Simulation summary

Formula, Space group, System, Functional, Remark, Result, measured
triclinic GeC2N2S2, P-1, -, DFT-r2SCAN, doubtful: it includes the strain energy of another functional's geometry, ΔEf 0.16 eV/atom, -
trigonal arsenic triselenide, P-3m1, +2.4% equibiaxial strain in (0001), optB86b-vdW, -, lowest ω_opt(Γ) (< 0 if imaginary) 47.11 cm⁻¹, -
tetragonal K2GaH5, P4/mmm, -, DFT-PBEsol, -, ΔEf -0.14 eV/atom, -
rhombohedral Sr2Ir3Rh, R-3m, -, vdW-DF-cx, -, ΔEf -0.30 eV/atom, -
tetragonal KNi2Se2, I4/mmm, pressure: 12 GPa, DFT-HSE06, -, volume 16.6 Å³ per atom, "KNi2Se2 (I4/mmm) at ambient pressure: volume = 20.49 Å³/atom (300 K, diffraction)"
rhombohedral AlGa4PAs4, R3m, pressure: 2 GPa, PET-MAD-S 1.6 (machine-learned potential), -, volume 21.7 Å³ per atom, -
trigonal Mn2PtNi9, P-3m1, -, WC, -, mean density of states in a window of roughly ±0.4 eV centred on EF 1.238 states/eV per atom; spin polarization around the Fermi energy -26.15 %; maximum site-projected spin moment 3.460 μB, -
orthorhombic TaZr2MoP4, Pmm2, -, DFT-PBEsol, without LO-TO splitting, highest Γ-point phonon frequency 397 cm⁻¹, -
Mg2Pt4Pd2B, I4/mmm, -, PET-OMAD-S (machine-learned potential), -, ΔEf -0.66 eV/atom, -
rhombohedral Ni2Ag3, R-3m, with the lattice vectors of Pt2Ag3, r²SCAN+rVV10, -, net magnetization 0.34 μB per atom, -
tetragonal CaBeSi2N4, I-4, -, DFT-HSE06, -, theoretical band gap Eg 4.40 eV, -
orthorhombic Ag3Al5, Fmm2, -, DFT-HSE06, doubtful, mean density of states in a window of roughly ±0.2 eV centred on EF 0.276 states/eV per atom, -
orthorhombic NbWSi, Pnma, -, HISS, -, mean density of states in a window of roughly ±0.4 eV centred on EF 0.445 states/eV per atom, -
hexagonal LaCO3F, P-62m, +3.6% [0001]/[11-20] shear strain, DFT (LDA), -, theoretical Eg^dir 4.305 eV, -
trigonal HgZn4Te5, P3m1, -, MACE-MPA-0 (machine-learned potential), without LO-TO splitting, highest Γ-point phonon frequency 180 cm⁻¹, -
Nb2MoAu2, I4/mmm, -, DFT-HSE06, without LO-TO splitting, highest Γ-point phonon frequency 260 cm⁻¹, -
tetragonal Cd3IrAu2, P4/mmm, -, DFT-r2SCAN, -, mean density of states in a window of roughly ±0.2 eV centred on EF 0.335 states/eV per atom, -
Gd2Ni2GeSi, P-6m2, -, PET-OMat-S (machine-learned potential), -, second-order elastic constant C44 39.84 GPa; Poisson's ratio νH in the Hill approximation 0.347; polycrystalline longitudinal sound velocity 4.048 km/s; vt (polycrystal) 1.957 km/s; θD^el 245.9 K, -
Cd3Nb2O8, C2/m, -, r²SCAN+D3(BJ)-ATM, -, conduction-band effective mass 0.69 m₀, -
Pt2CuAl2, P3m1, -, DFT (LDA), -, mean density of states in a window of roughly ±0.2 eV centred on EF 0.450 states/eV per atom, -
tetragonal Pb2SSe, I4_1/amd, -, DFT-r2SCAN, -, ΔEf -0.68 eV/atom, -
orthorhombic Zr2WGe2Si4, C222, -, r²SCAN+SOC, doubtful: it includes the strain energy of another functional's geometry, ΔEf -0.34 eV/atom, -
rhombohedral ScAuF6, R-3, -, DFT-r2SCAN, -, lowest ω_opt(Γ) (< 0 if imaginary) -304.6 cm⁻¹, -
tetragonal LuGeS, P4/nmm, -, DFT-r2SCAN, without LO-TO splitting, highest Γ-point phonon frequency 283 cm⁻¹, -